Calculated properties

KNaO [P4/nmm, No. 129] was studied in evGW0@PBEsol, where its calculated smallest direct gap equals 4.635 eV.
CdGa$_{2}$GeAs$_{4}$ [I$\bar{4}$2m, No. 121] was studied in HSE06 hybrid DFT, where its calculated smallest direct gap equals 0.790 eV and its hole mass (harmonic mean over directions) equals 0.127 m_e.
Within DD-RSH-CAM, MnZrO$_{3}$ [R$\bar{3}$, No. 148] is found to have a calculated smallest direct gap of 6.101 eV and a largest spin moment on one atom of 4.501 μB.
TiSnO$_{4}$ [I$\bar{4}$m2, No. 119] (ε$_{biax}$ = +4.5% in the (001) plane, all other strains zero) was studied in DFT-LDA, where its calculated smallest direct gap equals 2.475 eV.
wurtzite cadmium telluride (+4.5% shear, axes [11$\bar{2}$0] and [1$\bar{1}$00]) was studied in HSE06 hybrid DFT, where its calculated smallest direct gap equals 1.444 eV, its energy relative to the unstrained cell equals 3.107 meV/atom and its shear stress equals 0.628 GPa. When CdTe (P63mc) is measured, the band gap is 1.47 eV (film, UV-Vis absorption).
Ga$_{2}$B$_{6}$N$_{5}$P$_{3}$ [P3m1, No. 156] was studied in M06, where its calculated smallest direct gap equals 2.129 eV.
Cd$_{3}$ZnS$_{2}$Se$_{2}$ [R3m, No. 160] was studied in HSE06 hybrid DFT, where its calculated smallest direct gap equals 1.744 eV.
MgInAlTe$_{4}$ [I$\bar{4}$, No. 82] ([100] axis strained uniaxially by -1%) was studied in PBEsol+D3, where its calculated smallest direct gap equals 1.201 eV.
Na$_{3}$LiSr$_{2}$O$_{4}$ [Cm, No. 8] (ε$_{biax}$ = +2% in the (100) plane, all other strains zero) was studied in RS-DDH, where its calculated smallest direct gap equals 5.456 eV.
Within HSE06 hybrid DFT, Ag$_{4}$S$_{3}$O$_{3}$ [P1, No. 1] (biaxial ε$_{∥}$ = -1%, (100) plane) is found to have a calculated smallest direct gap of 0.983 eV.
Within HSE06 hybrid DFT, strontium titanate (SrTiO$_{3}$) [R$\bar{3}$c, No. 167] is found to have a calculated smallest direct gap of 3.366 eV. In the lab, SrTiO3 (cubic perovskite) shows a smallest direct gap of 3.75 eV (Γ-Γ).
Within rVV10, BeCd$_{2}$Zn$_{3}$Te$_{6}$ [P3m1, No. 156] is found to have a calculated smallest direct gap of 0.514 eV.
Within HSE06 hybrid DFT, InGa3AlN5 [R3m] is found to have a calculated smallest direct gap of 1.940 eV.
Within HSE06 hybrid DFT, SrCaS$_{2}$ [P4/mmm, No. 123] (biaxial ε$_{∥}$ = -1.5%, (001) plane) is found to have a calculated smallest direct gap of 3.345 eV.
Within HSE06 hybrid DFT, Sr$_{2}$CdI$_{6}$ [C2/m, No. 12] is found to have a calculated smallest direct gap of 3.302 eV and a hole mass (harmonic mean over directions) of 0.742 m_e.
BaSiTe$_{3}$ [P$\bar{1}$, No. 2] was studied in HSE06 hybrid DFT, where its calculated smallest direct gap equals 1.989 eV.
Within HSE06 hybrid DFT, Al$_{2}$GeO$_{5}$ [Cmcm, No. 63] is found to have a calculated smallest direct gap of 6.037 eV.
SrAg$_{6}$F$_{8}$ [R$\bar{3}$, No. 148] (+3% strain along [1$\bar{1}$00], no Poisson relaxation) was studied in RS-DDH, where its calculated smallest direct gap equals 3.548 eV.
KCuF$_{2}$ [R$\bar{3}$m, No. 166] was studied in DD-r2SCANH, where its calculated smallest direct gap equals 7.535 eV.
Within AM05, GaAlBP3 [P3m1] (-0.75% biaxial strain in the (0001) plane) is found to have a calculated smallest direct gap of 1.174 eV.
r-BN [R3m] (-1% uniaxial strain along [11-20]) was studied in HSE06 hybrid DFT, where its calculated smallest direct gap equals 6.120 eV. As measured, BN (hexagonal layered, P63/mmc) has a smallest direct gap of 6.36 eV (film, 300 K, photocurrent excitation spectroscopy).
RbInO2 [R-3m] (+3% uniaxial strain along [0001], other dimensions held) was studied in r2SCAN+rVV10, where its calculated smallest direct gap equals 2.747 eV.
HfPbGe2O8 [Pmmm] (on the lattice of HfSnGe2O8) was studied in DD-RSH-CAM, where its calculated smallest direct gap equals 3.819 eV.
Within DD-RSH-CAM, NaC$_{2}$O$_{2}$ [C2/m, No. 12] is found to have a calculated smallest direct gap of 6.218 eV.